Simulation summary

At the r²SCAN level, MnP-type nickel monosilicide (space group Pnma) (under biaxial strain of +2% in the (100) plane) shows a unit cell dimension a of 5.051 Å, a unit-cell parameter b of 3.389 Å, a lattice parameter c of 5.691 Å, a ρ_calc of 5.917 g/cm³, an average nearest-neighbor distance ⟨dNN⟩ of 2.274 Å and a shortest Si–neighbor distance in the first coordination shell of 2.274 Å. As measured, NiSi (Pnma) has a = 5.182, b = 3.334, c = 5.619 Å (powder X-ray diffraction, on the paper's own axes). As measured, unstrained NiSi (orthorhombic, Pnma) has a density of 5.97 g/cm³ (calculated from X-ray lattice constants).

At the r2SCAN+D3(BJ) level, Pd5 Se2 Sn1 (space group I4/mmm) (under biaxial strain of +1.5% in the (001) plane) shows a unit cell dimension a of 4.039 Å, a lattice parameter c of 17.66 Å, a ρ_calc of 9.320 g/cm³, an average nearest-neighbor distance ⟨dNN⟩ of 2.572 Å, a shortest Pd–neighbor distance in the first coordination shell of 2.496 Å and a largest Pd–ligand distance in the first coordination shell of 2.856 Å.

At the r²SCAN level, Au1 Co1 Sn4 (space group P4/mmm) shows a unit cell dimension a of 4.488 Å, a lattice parameter c of 6.597 Å, a ρ_calc of 9.131 g/cm³ and an average nearest-neighbor distance ⟨dNN⟩ of 2.734 Å.

At the r²SCAN level, ordered PbS0.5Se0.5 (space group R-3m) shows a unit cell dimension a of 4.296 Å, a lattice parameter c of 21.04 Å, a ρ_calc of 7.782 g/cm³ and an average nearest-neighbor distance ⟨dNN⟩ of 3.019 Å.

According to HSE, low-pressure magnesium boron nitride (under biaxial strain of +0.75% in the (0001) plane) has a unit cell dimension a of 3.560 Å, a lattice parameter c of 15.96 Å, a ρ_calc of 2.384 g/cm³, an average nearest-neighbor distance ⟨dNN⟩ of 1.737 Å, a shortest N–neighbor distance in the first coordination shell of 1.337 Å and a largest N–ligand distance in the first coordination shell of 2.055 Å. Experimentally, Mg3BN3 (hexagonal, Mg3BN3(I), low-pressure phase, P63/mmc) has a density of 2.4 g/cm³ (calculated from lattice parameters). Experimentally, unstrained Mg3BN3 (P63/mmc) has a = 3.545, c = 16.035 Å (diffraction).

At the r2SCAN+D3(BJ) level, ZrS3 (zirconium trisulfide) (space group P21/m) (uniaxial [010] strain of -1.5%) shows a unit cell dimension a of 5.150 Å, a unit-cell parameter b of 3.579 Å, a lattice parameter c of 9.033 Å, a ρ_calc of 3.767 g/cm³, an average nearest-neighbor distance ⟨dNN⟩ of 2.332 Å and a shortest Zr–neighbor distance in the first coordination shell of 2.596 Å. Measurements on ZrS3 (P21/m) find a = 5.134, b = 3.636, c = 9.003 Å (powder XRD, on the paper's own axes). Measurements on unstrained ZrS3 (P21/m) find a density of 3.82 g/cm³.

According to HSE, Sc2GaAlN4 (space group P4/mmm) (-1.2% biaxial strain in the (001) plane) has a unit cell dimension a of 3.031 Å, a lattice parameter c of 8.788 Å, a ρ_calc of 4.990 g/cm³, an average nearest-neighbor distance ⟨dNN⟩ of 2.136 Å, a shortest N–neighbor distance in the first coordination shell of 2.124 Å and a largest N–ligand distance in the first coordination shell of 2.270 Å.

At the r²SCAN level, I1 O6 Sr2 Tl1 (space group R3) shows a unit cell dimension a of 6.051 Å, a lattice parameter c of 16.19 Å, a ρ_calc of 5.846 g/cm³ and an average nearest-neighbor distance ⟨dNN⟩ of 2.076 Å.

At the GGA-PBEsol level, C1 N1 Ta2 (space group P-3m1) shows a unit cell dimension a of 2.986 Å, a lattice parameter c of 11.45 Å, a ρ_calc of 14.57 g/cm³ and an average nearest-neighbor distance ⟨dNN⟩ of 2.228 Å.

According to r2SCAN+D3(BJ), 3R-molybdenum diselenide (space group R3m) (uniaxial [0001] strain of -1.6%) has a unit cell dimension a of 3.309 Å, a lattice parameter c of 19.14 Å, a ρ_calc of 6.968 g/cm³, an average nearest-neighbor distance ⟨dNN⟩ of 2.525 Å, a shortest Se–neighbor distance in the first coordination shell of 2.525 Å and a largest Se–ligand distance in the first coordination shell of 2.526 Å. In the lab, unstrained MoSe2 (3R, R3m) shows a = 3.292, c = 19.392 Å. In the lab, unstrained MoSe2 (hexagonal, P63/mmc) shows a density of 6.9 g/cm³ (298 K).

According to HSE, Al1 O6 Pb2 Ta1 (space group P4/mmm) has a unit cell dimension a of 3.945 Å, a lattice parameter c of 7.831 Å, a ρ_calc of 9.788 g/cm³ and an average nearest-neighbor distance ⟨dNN⟩ of 2.085 Å.

At the r²SCAN level, Li2TlAlSe4 (space group I-4) (-2% biaxial strain in the (001) plane) shows a unit cell dimension a of 5.828 Å, a lattice parameter c of 11.68 Å, a ρ_calc of 4.697 g/cm³, an average nearest-neighbor distance ⟨dNN⟩ of 2.461 Å, a shortest Li–neighbor distance in the first coordination shell of 2.516 Å and a largest Li–ligand distance in the first coordination shell of 2.540 Å.